r2SCAN gives the (001) face of osbornite (NTi) (thickness t = 4.2 Å) an E_vac − EF of 2.5 eV. Experimentally, NTi (Fm-3m) has a work function of 3.74 eV. PBE predicts that the (10-10) surface of PdAuSn2 (space group P-3m1) (3.7 Å film) has an E_vac − EF of 4.3 eV. r2SCAN gives the (010) surface of CuAl3 (space group C2/m) (5.6 Å film) an E_vac − EF of 4.5 eV. LAK predicts that the (101) surface of Ir2ZnB2 (space group I4/mmm) (8.6 Å film) has an E_vac − EF of 4.5 eV. PBE predicts that the NiPdSi2(001) surface (space group No. 4) (thickness t = 9.3 Å) has an E_vac − EF of 4.7 eV. PBEsol predicts that a film with its surfaces parallel to the (10-10) planes of CNb2 (thickness of about 8 Å, with substitution of the outermost Nb by W) has an E_vac − EF of 4.1 eV. LDA predicts that a film with its surfaces parallel to the (0001) planes of Ag (thickness of about 7 Å, with substitution of the outermost Ag by Cu) has an E_vac − EF of 4.6 eV. LDA gives the C6Nb3TaV2(100) surface (space group No. 12) (thickness t = 4.6 Å) an E_vac − EF of 4.4 eV. PW91 predicts that the Pb3Sn(0001) surface (space group No. 194) (thickness t = 14.1 Å) has an E_vac − EF of 3.7 eV. RPBE predicts that the (001) surface of CoCu5 (space group P2/m) (12.4 Å film) has an E_vac − EF of 4.7 eV. PBE predicts that the PdTe2(10-10) surface (space group No. 164) (thickness t = 10.6 Å) has an E_vac − EF of 4.8 eV. PBE predicts that the NbP2V(010) surface (space group No. 44) (thickness t = 9.9 Å) has an E_vac − EF of 4.7 eV. PBEsol gives the AgCa2Ge(010) surface (space group No. 38) (thickness t = 5.8 Å) an E_vac − EF of 3.1 eV. vdW-DF2 predicts that the MgPb(100) surface (space group No. 12) (thickness t = 11.0 Å) has an E_vac − EF of 3.7 eV. PBEsol gives the CoTi(110) surface (space group No. 221) (thickness t = 12.5 Å) (remark: doubtful) an E_vac − EF of 4.2 eV. r2SCAN+D3(BJ) predicts that a free-standing 2D crystal of Td-Te2W (1L) has an E_vac − EF of 4.6 eV. In the lab, Te2W (Pmn21) shows a work function of 4.9 eV ((001) face, laser ARPES).